Simulation summary

Formula, Symmetry, System, Functional, Remark, Result, experiment
rocksalt HfN, -, -, B3LYP, -, isotropic shear modulus 154 GPa; isotropic Young's modulus 388 GPa; isotropic Poisson's ratio 0.261; elastic constant C11 566 GPa; elastic constant C12 122 GPa; elastic constant C13 122 GPa, "shear modulus = 141 GPa (isotropic average), Young's modulus = 420 GPa (ceramic, 298 K, 5% porosity), Poisson's ratio = 0.25 (cubic), C11 = 679 GPa (295 K, neutron scattering), C12 = 119 GPa (rock salt)"
CsGdHgSe3, Cmcm, -, PBE0, in its own antiferromagnetic order, net magnetic moment 0.0 μB per atom, -
Ce3Ga3Ge2O10S3, P-62c, r2SCAN-optimized structure, B3LYP, -, calculated band gap 3.3 eV, -
B19 TiPt, -, -, r2SCAN+rVV10, -, lattice constant a 4.579 Å; lattice constant b 2.765 Å; lattice constant c 4.837 Å, "a = 4.592, b = 2.761, c = 4.838 Å (powder, on the paper's own axes)"
NdB6, Pm-3m, -, DFT-LDA, -, formation energy -0.5 eV per atom, formation enthalpy = -327 kJ/mol (at 298 K)
IrSb3, Im-3, -, DFT (r2SCAN), -, longitudinal speed of sound 4.69 km/s, "longitudinal speed of sound = 4675 m/s (skutterudite, 298 K, ultrasonic)"
chalcopyrite CdSnAs2, -, -, HSE06+D3, -, Debye temperature 240 K, Debye temperature = 234 K (from lattice thermal conductivity and specific heat near 4 K)
In4(P2S6)3, P21/c, -, BEEF-vdW, -, volume 25 Å³ per atom, volume = 22.39 Å³/atom (diffraction)
rock-salt BaS, Fm-3m, -, DFT (r2SCAN), "of the electrons alone, at long wavelengths", refractive index 2.09; birefringence 0.000, "refractive index = 2.155 (at 589 nm, 298 K)"
MnGeO3, Pbca, -, rev-vdW-DF2, -, volume 12 Å³ per atom, volume = 12.20 Å³/atom (diffraction)
rocksalt MnO, Fm-3m, -, BLYP, -, spin moment of Mn 4.07 μB, "ordered moment = 4.7 μB (rock-salt, for Mn)"
hexagonal Pd2Ge, P-62m, -, revPBE+D3, -, formation energy -0.6 eV per atom, -
AuI, P42/ncm, -, vdW-DF2, it relaxed far from the starting structure, volume 40 Å³ per atom, volume = 32.48 Å³/atom (diffraction)
double perovskite La2MgTiO6, -, -, B3LYP, -, calculated least direct gap 5.18 eV, -
stolzite (PbWO4), -, -, PBE+U, -, formation energy -2.0 eV per atom, "formation enthalpy = -1121 kJ/mol, or -1.937 eV/atom (298 K, Kubaschewski's thermochemical tables)"
cubic In2O3, -, -, MS2, -, volume 13 Å³ per atom, volume = 12.94 Å³/atom (diffraction)
AsSeI, P21/c, -, r2SCAN+rVV10, -, lattice constant a 8.903 Å; lattice constant b 4.097 Å; lattice constant c 13.001 Å; cell angle β 130.51 degrees, -
NiSO4·H2O, C2/c, -, optB86b-vdW, -, spin moment of Ni 1.59 μB, -
zinc-blende CdS, F-43m, -, vdW-DF2, -, elastic constant C33 57.5 GPa; elastic constant C44 22.5 GPa; elastic constant C66 22.5 GPa, -
KAg2PS4, I-42m, r2SCAN-optimized structure, PBE0, -, calculated band gap 3.0 eV, "optical gap = 2.92 eV (at an unstated temperature, from a Tauc plot)"
Er3Al5O12, Ia-3d, -, PBE+D3, 4f levels left out, calculated band gap 4.8 eV, -
Ruddlesden-Popper Sr2TiO4, I4/mmm, -, HSEsol, -, static dielectric constant 48, "static permittivity = 37.4 (Ruddlesden-Popper n=1, ceramic, 300 K, dielectric measurement)"
hcp Er, -, -, MS2, -, volume 29 Å³ per atom, volume = 30.64 Å³/atom (diffraction)
hcp Sc, P63/mmc, -, vdW-DF3-opt2, -, bulk modulus 57 GPa, "bulk modulus = 56.7 GPa (α, hcp, 300 K)"